DFT results

1. cadmium indate (CdIn2O4) in P-42m: WC average volume per atom 17.3 Å^3/atom [observed: CdIn2O4 (Fd-3m): volume 13.75 Å³/atom (diffraction)]
2. AuAgS4 in P2/c, +1% biaxial strain in the (001) plane: HSE06 average volume per atom 21.7 Å^3/atom
3. Fe4Ni5 in I4/mmm: HSE06 (remark: doubtful: it relaxed to a cell whose proportions differ from the given one's by over 8%) magnetization M 1.92 μB/atom
4. Ru4PtCu3Al8 in Amm2: r²SCAN E_form -0.66 eV/atom
5. vanadium digermanide (VGe2) in Fddd: PBEsol D(E) averaged from about 0.2 eV below to about 0.2 eV above E_F 0.738 states/eV per atom
6. CuNiAl in P3m1: r²SCAN average volume per atom 12.3 Å^3/atom
7. LiAg3Cd2Ge2S4Se4 in C2: PBEsol E_form -0.42 eV/atom
8. SnReF6 in R-3, on the lattice of PbReF6: HSE06 calculated band gap 3.60 eV